DFT results

At the r2SCAN level, Na4MgF6 [R-3c, #167] shows a bulk modulus of 46 GPa.
At the r2SCAN level, HfCuGa [P6_3mc, #186] shows a bulk modulus of 137 GPa.
According to r2SCAN, TiV6Mo3 [P21/m] has a bulk modulus of 178 GPa.
At the PBEsol level, rock-salt ZrN [Fm-3m] shows a bulk modulus of 270 GPa. When it is measured, the bulk modulus is 248 GPa.
At the PBEsol level, LiCu3 [I4/mmm, #139] shows a bulk modulus of 111 GPa.
According to r2SCAN, Sr2AgCd [Amm2] has a bulk modulus of 27 GPa.
According to r2SCAN+rVV10, BiSc3Te2 [C2/m] has a bulk modulus of 68 GPa.
At the r2SCAN+rVV10 level, Sn5Te6 [C2/m] shows a bulk modulus of 39 GPa.
At the r2SCAN+rVV10 level, SnIr2O6 [C2/m, #12] shows a bulk modulus of 238 GPa.
According to r2SCAN, AgIrS2 [P2_1/m, #11] has a bulk modulus of 109 GPa.
According to r2SCAN, Pt2Ga3 [P-3m1, #164] has a bulk modulus of 152 GPa.
According to r2SCAN, Mg3Au2Sn [P4/mmm, #123] has a bulk modulus of 70 GPa.
According to r2SCAN, Bi2MnScO6 [C2/c, #15] has a bulk modulus of 97 GPa.
At the r2SCAN level, Mn2Se3 [C2/m, #12] shows a bulk modulus of 44 GPa.
At the r2SCAN+rVV10 level, Hf2MoO6 [P21/c] shows a bulk modulus of 246 GPa.
At the r2SCAN+rVV10 level, Sc5AsSe5 [C2/m, #12] shows a bulk modulus of 77 GPa.
According to r2SCAN, ZrPt8 [I4/mmm] has a bulk modulus of 254 GPa.
At the r2SCAN level, LuRhO3 [Pnma] shows a bulk modulus of 211 GPa.
According to r2SCAN, MnCo5 [Cmmm, #65] has a bulk modulus of 177 GPa.
According to r2SCAN, Fe5Ga3Ge2 [C2/m, #12] has a bulk modulus of 116 GPa.
According to r2SCAN+rVV10, SrAg6Si2 [P4/mmm, #123] has a bulk modulus of 92 GPa.
At the PBEsol level, Ca2Pd3Al [R-3m, #166] shows a bulk modulus of 97 GPa.
At the r2SCAN+rVV10 level, Cu2CdSnTe2S2 [Fmm2, #42] shows a bulk modulus of 61 GPa.
According to r2SCAN, Ti3PdZn2 [P4mm, #99] has a bulk modulus of 137 GPa.
According to PBEsol, Rh36IrSn23 [R3, #146] has a bulk modulus of 167 GPa.
According to r2SCAN, W15NiRu48 [Fmm2, #42] has a bulk modulus of 331 GPa.
According to r2SCAN, Mg2Au3Ga [P-3m1] has a bulk modulus of 97 GPa.
At the r2SCAN level, Mn6Fe2Co [P2_1/m, #11] shows a bulk modulus of 99 GPa.
At the r2SCAN+rVV10 level, K2Sn2Se3 [I2_13, #199] shows a bulk modulus of 10 GPa.
According to r2SCAN, TaGa2 [P6_3/mmc, #194] has a bulk modulus of 157 GPa.
According to r2SCAN, Y2Cu3 [Cmce, #64] has a bulk modulus of 84 GPa.
According to r2SCAN, Li24RhNb7O32 [Cm, #8] has a bulk modulus of 103 GPa.